formula	symmetry	case	theory	remark	result	expt.
rhombohedral Mg3Zn4S7	R3m	-	HSE06 hybrid DFT	-	calculated band gap E_g 3.4 eV	-
orthorhombic ordered Nb3Mo1.5W0.5	Amm2	-	PET-OMAD-S (machine-learned potential)	-	incompressibility 190 GPa	-
triclinic CuNb2S5O	P1	+4.5% strain along the [010] axis, no transverse cell relaxation	r2SCAN+rVV10	-	near-Fermi-level density of states (DOS, window half-width ≈ 0.2 eV) 0.271 states/eV per atom; strain energy per atom 11.20 meV atom⁻¹; uniaxial stress σ (positive in tension) 3.791 GPa	-
scheelite-type scandium vanadate	-	+0.75% equibiaxial strain in (001)	r2SCAN+D3(BJ)	-	frequency of the lowest Γ-point optical mode (negative values denote imaginary frequencies) 186.7 cm-1; average ε_∞ 5.552; directionally averaged long-wavelength refractive index 2.356; signed birefringence (n_ε − n_ω) -0.161	-
trigonal RbKCsRhH6	P3m1	-	GGA-PBEsol	without LO-TO splitting	top zone-centre optical mode 1827 cm-1	-
CuAl	Pnma	-	DFT-LDA	-	V/N 13 A^3/atom	CuAl (C2/m): volume = 14.03 Å³/atom (diffraction)
tetragonal Nb2PtPd	I4/mmm	lattice fixed to that of Nb2PtNi	GGA-PBEsol	-	electrical resistivity at 300 K 8 uOhm cm	-
cubic CeAu2Cd	Fm-3m	-	WC	-	near-Fermi-level density of states (DOS, window half-width ≈ 0.2 eV) 1.863 states/eV per atom; mean Fermi velocity ⟨v_F⟩ 2.160 10⁵ m/s; spin polarisation of the electronic states near the Fermi level 46.30 %; highest spin moment of any atom 0.478 μB	-